Simulation summary

* β-MoB [Cmcm], +3.6% biaxial strain in the (100) plane: GGA-PBEsol lowest optical phonon at the zone centre (negative if imaginary) 183.9 cm⁻¹
* VTaC2 [P4mm]: DFT-LDA density of states within about 0.4 eV of the Fermi level 0.478 states/eV per atom
* Pt4Pd3Al [I4/mmm]: r2SCAN meta-GGA lattice constant a 3.905 Å, lattice constant c 15.58 Å, density 15.76 g/cm³, mean distance to the nearest neighbour 2.722 Å
* MgZn2O3 [P3m1], +2% biaxial strain in the (0001) plane: GGA-PBEsol energy relative to the unstrained cell 7.062 meV/atom, mean in-plane stress, positive in tension 4.880 GPa
* 3R-MoS2 [R3m]: HSE06+D3(BJ) volume 16.5 Å³/atom [expt.: volume = 17.73 Å³/atom (diffraction)]
* MgSO4 [I41/amd]: GGA-PBEsol formation energy -2.01 eV/atom [expt.: MgSO4 (phase not stated): formation enthalpy = -2.208 eV/atom (298 K)]
* SrLu2S2H4 [I4/mmm]: GGA-PBEsol (remark: without LO-TO splitting) highest zone-center phonon 1099 cm-1
* Pb7Ge4Si [P3m1], on the lattice of Sn7Ge4Si: DFT-LDA density of states within about 0.4 eV of the Fermi level 0.269 states/eV per atom
* ZnAl2Te4 [P4/nbm]: r2SCAN meta-GGA volume 30.0 Å³/atom
* InS [R-3m]: HSE06 hybrid DFT calculated smallest direct gap 1.642 eV [expt.: InS (β, orthorhombic): smallest direct gap = 2.58 eV]
* CaAuZn2Sn [I4mm]: GGA-PBEsol density of states within about 0.2 eV of the Fermi level 0.425 states/eV per atom
* RbAlSi [P-6m2]: GGA-PBEsol calculated smallest direct gap 0.676 eV
* Ti2WRh [P4/mmm]: r2SCAN meta-GGA resistivity at 300 K 14.9 μΩ cm
* ordered TlAuSe0.5Te0.25S0.25 [Imm2]: HISS calculated band gap 1.04 eV
* Y2S2Te [P-3m1]: DFT-LDA volume 25.0 Å³/atom
* RbKBr2 [R-3m]: GGA-PBEsol (remark: without LO-TO splitting) highest zone-center phonon 124 cm-1